First-principles data

DFT-PBE run on zircon-type BTaO4 (110), film 6.6 angstroms in thickness finished: E_vac − E_CBM = 4.7 eV
PBE0@PBE run on LiO4I (space group I41/a), sheet, 3 layers finished: E_vac − E_CBM = 5.6 eV
DFT-PBEsol run on In2MoO6 (001) (space group P4_2/mnm), film 9.6 angstroms in thickness finished: E_vac − E_CBM = 3.5 eV
rSCAN run on cubic GaAs (110), film 22.4 angstroms in thickness finished: E_vac − E_CBM = 4.3 eV; vs measured: electron affinity 4.07 eV (single crystal, (110) face, photoelectric threshold minus gap)
SCAN run on Mo3TeSe5, 2D sheet (remark: doubtful) finished: E_vac − E_CBM = 4.1 eV
RPBE run on α-SnO (space group P4/nmm), 2D sheet, 3-layer stack finished: E_vac − E_CBM = 3.6 eV; vs measured: SnO (P4/nmm): electron affinity 3.8 eV (printed film about 4 nm thick, UPS)
DFT-PBEsol run on W2MoS6, 2D sheet finished: E_vac − E_CBM = 4.0 eV
DFT-PBEsol run on Mg2Cd3Te5 (space group R3m), (11-20) surface, 9.2 Å film finished: E_vac − E_CBM = 3.7 eV
HSE06@PBE run on GeSi2N4 (010) (space group P2_1/m), film 4.4 angstroms in thickness finished: E_vac − E_CBM = 4.9 eV
DFT (LDA) run on ordered Ge0.5Sn0.5S0.5Te0.5 (space group Amm2), 2D sheet, 1L (remark: doubtful) finished: E_vac − E_CBM = 4.1 eV
optB88-vdW run on W3S4Se2 (space group Cm), 2D sheet, 2-layer stack (remark: doubtful) finished: E_vac − E_CBM = 3.7 eV
DFT (LDA) run on InTaS2Se2 (space group Pm), 2D sheet, 1L (remark: doubtful) finished: E_vac − E_CBM = 5.6 eV
DFT (LDA) run on SrTiNi2Sb2 (11-20) (space group R3m), film 8.6 angstroms in thickness finished: E_vac − E_CBM = 3.4 eV
DFT-PBE run on Hg4ZnTe5 (space group Imm2), (100) surface, 4.5 Å film finished: E_vac − E_CBM = 3.4 eV
DFT-PBE run on zinc-blende GaP (space group F-43m), (110) surface, 7.8 Å film finished: E_vac − E_CBM = 4.1 eV; vs measured: electron affinity 3.74 eV ((110) face, photoemission ionisation energy less the band gap)
PBE+D3(BJ) run on Bi2Sb4Se6Te3, 2D sheet finished: E_vac − E_CBM = 4.8 eV